Computed values

Compound  Space group  System  Theory  Remark  Result  experiment
hexagonal Ge1 S2  P6_3mc  temperature: 300, mass of: Ge, mass: 118.7  Boltzmann equation in r2SCAN+rVV10, with Ge's mass set to 118.7  -  r2SCAN Boltzmann-transport lattice thermal conductivity κ_lat at 300 K, averaged over x, y and z, with the mass of one element artificially changed 8.16 W m-1 K-1; lattice thermal conductivity along the most conductive direction at 300 K (BTE, r2SCAN, atomic mass of one element changed) 11.39 W m-1 K-1; κ_lat along the lowest-conductivity axis (T = 300 K, BTE, r²SCAN, mass of one atomic species changed) 1.72 W m-1 K-1; lattice thermal conductivity anisotropy κ_max/κ_min at 300 K with one element's mass changed (BTE, r2SCAN) 6.62; isotopically pure average lattice thermal conductivity at 300 K (r2SCAN, BTE, one element's mass changed) 8.31 W m-1 K-1; mean relative phonon linewidth at 300 K (BTE, r2SCAN, one element's mass changed) 2.86 %  -
CuMg2InS4  I-42m  temperature: 300  Boltzmann equation in PET-MAD, on a structure that the potential relaxed and DFT didn't  -  average lattice thermal conductivity at 300 K from the Boltzmann transport equation with a machine-learned potential 8.27 W m-1 K-1; largest principal value of the lattice thermal conductivity tensor at 300 K (machine learning interatomic potential, phonon BTE) 8.96 W m-1 K-1; LTC in the most thermally resistive direction at 300 K from the phonon Boltzmann equation with MLIP force constants 6.91 W m-1 K-1; κ_ph anisotropy ratio (max/min, 300 K, MLFF + BTE) 1.30; directionally averaged lattice thermal conductivity κ_L of the isotopically pure crystal at 300 K from the phonon BTE with an ML potential 8.35 W m-1 K-1; avg. phonon linewidth/frequency (300 K, BTE, ML potential) 2.51 %  -
anosovite-type Ta3N5  -  -  Boltzmann equation in the hybrid HSE06  -  coherence fraction κ_C/κ_L at 300 K (HSE06, BTE) 2.79 %; ratio of largest to smallest principal lattice thermal conductivity at 300 K from the phonon Boltzmann equation at the HSE06 level 1.53; lowest directional lattice thermal conductivity at 300 K from the Boltzmann transport equation with HSE06 11.69 W m-1 K-1; mean frequency-normalised phonon linewidth at 300 K from HSE06 Boltzmann transport 1.78 %; HSE06 lattice thermal conductivity κ_lat at 300 K, averaged over x, y and z 14.8 W m-1 K-1  -
monoclinic Cu2 In2 S1 Te3  C2  -  r2SCAN+rVV10  -  theoretical E_gap 0.41 eV  -
cubic In3 La1  Pm-3m  without spin polarization  r²SCAN  -  modulus of elasticity in shear 29.4 GPa; elastic modulus 74.9 GPa  -
Mn2ZnGa  P4/mmm  -  r²SCAN  -  density ρ 7.14 g/cm³; energy above the lowest-energy combination of other phases -14 meV atom⁻¹; E_coh per atom 2.88 eV per atom; electronic DOS g(E_F) 0.40 per eV per atom  -
trigonal As2 Ca1 Zn2  P-3m1  -  r2SCAN+rVV10  -  lattice thermal conductivity along the a axis at 300 K from the Boltzmann transport equation with r2SCAN 5.97 W m-1 K-1; r2SCAN lattice thermal conductivity κ_L in the b direction at 300 K from the phonon Boltzmann equation 5.97 W m-1 K-1; c-axis κ_lat at 300 K from first-principles Boltzmann transport (r²SCAN) 3.65 W m-1 K-1; phonon MFP at 50% of cumulative κ_L at 300 K from the Boltzmann transport equation with r2SCAN 44.8 nm; lattice contribution to the thermal conductivity at 300 K (directional average, single isotope per element, r2SCAN + BTE) 5.26 W m-1 K-1; four-phonon (4ph) share of scattering among the phonons responsible for heat transport at 300 K from the Peierls–Boltzmann equation in r2SCAN 7.7 %  -
tetragonal Ba8 Cu1 O24 W3 Y4  I4/mmm  -  r2SCAN+U  -  mean atomic volume 15.0 Å³ per atom  -
gamma-Cu3SbS3  -  -  HSE  -  theoretical smallest direct gap 2.10 eV; theoretical band-gap energy (incl. SOC) 1.83 eV  Cu3SbS3 (I-43m): band gap = 1.0 eV (approximate)
monoclinic O8 Si2 V3  P2_1/c  gap: HSE06, wavelength: 365, period: 100, width: 30, height: 150  Meep, on r2SCAN+U+rVV10 with the gap of HSE06  -  wire-grid polarisation extinction ratio for 365 nm light 0.9 dB; TM transmittance of the wire-grid polarizer at 365 nm 92 %  -
tetragonal Al5 Mn4 Ru1(110) slab  P4/m  -  r²SCAN  -  surface energy per unit area 1.89 J/m2  -
Ti3O  P-31c  -  r²SCAN  -  r.m.s. velocity on the Fermi surface 1.43 10⁵ m/s; intraband plasma frequency for a-axis polarisation 1.18 eV; plasma energy along the b direction 1.18 eV; c-axis plasma frequency 2.01 eV  -
rhombohedral Ga1 Lu1 O6 Zn3  R3m  -  HSE  -  theoretical smallest direct gap 3.27 eV; density ρ 6.73 g/cm³; energy above the lowest-energy combination of other phases 30 meV atom⁻¹  -
trigonal Ba1 Mg2 O3  P-3m1  -  r²SCAN  -  net magnetization 0.00 μB per atom  -
orthorhombic As1 Ga1 Sc2  Cmcm  -  r2SCAN, for the best-conducting or the mean polarisation  above a zero of ε1 at 1.11 eV that is too damped to count  lowest plasmon energy (best-conducting or mean polarization) 16.03 eV  -
Rh2InGe  P21/c  -  r²SCAN  -  electrical resistivity of a square nanowire 8 nm wide at 300 K (r2SCAN, with any SOC correction) 33.7 μΩ·cm; electron Drude lifetime τ_D at T = 300 K from r2SCAN, with spin–orbit correction if any 10.4 fs; ρ_ph(77 K) from Ziman's formula (r2SCAN, with any SOC correction) 6.43 μΩ·cm; unscreened plasma frequency (r2SCAN, spin-orbit corrected where applicable) 3.86 eV; relative increase in electron-phonon resistivity with temperature at 300 K in r²SCAN (spin-orbit correction included, if any) 0.347 % per K; maximum-to-minimum directional resistivity ratio 3.11  -
monoclinic Mg3 Se1 Te2(101) slab  Cc  -  r2SCAN+rVV10  -  surface energy per unit area 0.51 J/m2  -
orthorhombic Pd1 Sb1 Zr1  Pnma  -  the Boltzmann equation for a metal (on r2SCAN's electron-phonon coupling, with PBEsol's spin-orbit correction)  -  electron mean free path λ at 300 K (r2SCAN, with any SOC correction) 3.5 nm; phonon-limited electrical resistivity at 300 K (r2SCAN, including any spin-orbit correction) 85.47 μΩ·cm; electrical resistivity of a square nanowire 8 nm wide at 300 K (r2SCAN, with any SOC correction) 83.9 μΩ·cm; electron Drude lifetime τ_D at T = 300 K from r2SCAN, with spin–orbit correction if any 9.6 fs; maximum-to-minimum directional resistivity ratio 2.05; ρ_ph(300 K) along the most conductive axis 63.48 μΩ·cm  -
cubic Al2 Y1  Fd-3m  -  r²SCAN  -  electrical resistivity of a square nanowire 8 nm wide at 300 K (r2SCAN, with any SOC correction) 51.9 μΩ·cm; electron Drude lifetime τ_D at T = 300 K from r2SCAN, with spin–orbit correction if any 12.5 fs; phonon contribution to the electrical resistivity at 77 K (Ziman formula) 3.21 μΩ·cm; unscreened plasma frequency (r2SCAN, spin-orbit corrected where applicable) 3.72 eV; relative increase in electron-phonon resistivity with temperature at 300 K in r²SCAN (spin-orbit correction included, if any) 0.385 % per K; resistivity anisotropy ρ_max/ρ_min (r2SCAN, with any spin-orbit correction) 1.00  -
MoAlSi  P3212  -  r²SCAN  -  electrical resistivity of a square nanowire 8 nm wide at 300 K (r2SCAN, with any SOC correction) 37.4 μΩ·cm; electron Drude lifetime τ_D at T = 300 K from r2SCAN, with spin–orbit correction if any 11.5 fs; ρ_ph(77 K) from Ziman's formula (r2SCAN, with any SOC correction) 4.32 μΩ·cm; unscreened plasma frequency (r2SCAN, spin-orbit corrected where applicable) 3.00 eV; temperature coefficient of the phonon-limited resistivity at 300 K 0.404 % per K; resistivity anisotropy ρ_max/ρ_min (r2SCAN, with any spin-orbit correction) 2.45  -
Sr4Bi2O  I4mm  -  r²SCAN  -  density ρ 5.86 g/cm³; energy above the lowest-energy combination of other phases -66 meV atom⁻¹; E_coh per atom 3.80 eV per atom  -
rhombohedral Bi1 Rb1 S2  R-3m  -  HSE  -  theoretical E_gap 2.06 eV  band gap = 1.36 eV (300 K, thermal gap)
orthorhombic Hg1 Ho2  Pnma  -  rev-vdW-DF2  -  mean atomic volume 26.4 Å³ per atom  -
tetragonal Cs2 Sn1 Te4 Zn1  I-42m  -  r2SCAN+rVV10  -  formation energy from the elements -0.80 eV per atom  -
rhombohedral Ca3 Sn1 Te4  R-3m  -  r²SCAN  -  density ρ 4.76 g/cm³; energy above the lowest-energy combination of other phases 25 meV atom⁻¹; E_coh per atom 3.81 eV per atom  -
rhombohedral ordered Ba0.5Sr0.5O  R-3m  temperature: 300  HSE  -  lattice thermal conductivity along the most conductive direction at 300 K from the Boltzmann transport equation with HSE06 3.65 W m-1 K-1; average lattice thermal conductivity without isotope scattering at 300 K from the Boltzmann transport equation using HSE06 3.64 W m-1 K-1; four-phonon scattering rate normalized to the total rate for heat-carrying phonons at 300 K (BTE at the HSE06 level) 13.6 %; thermal-conductivity-weighted median phonon mean free path at 300 K from HSE06 BTE calculations 10.5 nm; HSE06 lattice thermal conductivity in the a direction at 300 K from the phonon BTE 3.65 W m-1 K-1; HSE06 phonon thermal conductivity in the b direction at 300 K from Boltzmann transport theory 3.65 W m-1 K-1  -
trigonal ordered HgTe0.8S0.2  P3m1  carriers: electrons  HSE  -  minimum direct CB1–CB2 splitting near the CBM (HSE06, up to 5 eV) 0.19 eV  -
cubic Cr4 Ga1 Te8  F-43m  -  time-dependent r2SCAN  -  main EELS peak energy (TDDFT) 17.1 eV  -
monoclinic Ag2 Hg1 S1 Si1 Te3  Cm  -  r2SCAN+rVV10  -  net magnetization 0.00 μB per atom  -
orthorhombic Ag1 Pd3  Cmmm  -  r²SCAN  -  mean atomic volume 15.4 Å³ per atom  -
GdCu6O8Cl  Fm-3m  -  r2SCAN+U  -  phonon mean free path at 50% cumulative lattice thermal conductivity at 300 K (BTE, r2SCAN+U) 57.1 nm; four-phonon contribution to the total scattering rate of heat-carrying phonons at 300 K (BTE, r2SCAN+U) 7.0 %  -
tetragonal K1 Mg1 P1  P4/nmm  -  r²SCAN  -  net magnetization 0.00 μB per atom  -